| Formula | Symmetry | Method | Calculated band gap [eV] | measured |
|---|---|---|---|---|
| Mg27TeSe26 | F-43m | HSEsol | 3.34 | - |
| chalcopyrite silver aluminum sulfide | I-42d | HSE06 | 3.19 | band gap 3.13 eV (single crystal, room-temperature gap) |
| barium magnesium telluride (BaMgTe2) | Pnma | r²SCAN+rVV10 | 1.97 | - |
| Sc2GeO5 | C2/c | HSE06 | 6.21 | - |
| CsLa8Zn4Si3AsO9 | P21/m | r²SCAN | 0.25 | - |
| potassium beryllium antimonide (KBeSb) | P4/nmm | HSE06 | 0.57 | - |
| lithium lutetium copper selenide (LiLu2CuSe4) | R3m | HSE06 | 1.99 | - |
| LaCuOSe (lanthanum copper oxyselenide) | P4/nmm | DD-r²SCANH with spin-orbit coupling | 2.81 | band gap 2.8 eV (ZrCuSiAs type) |
| Sb3AsO6 | P-1 | HSE06+D3 | 3.20 | - |
| lanthanum scandium aluminum nitride (LaSc2AlN4) | Cmcm | r²SCAN+rVV10 | 0.80 | - |
| K2GeTeS2 | C2/m | HSE06 | 2.17 | - |
| Zr2Ti2C3As | P63/mmc | r²SCAN | 0.00 | - |
| ZnAl3GeN5 | P1 | HSE06 | 4.23 | - |
| ReO2(AsO4) | P-1 | r²SCAN+rVV10 | 3.11 | - |
| Ba3Ge5Si | P31m | HSE06 | 0.00 | - |
| Lu8Si4O19(O2) | P1 | DD-r²SCANH with spin-orbit coupling | 7.44 | - |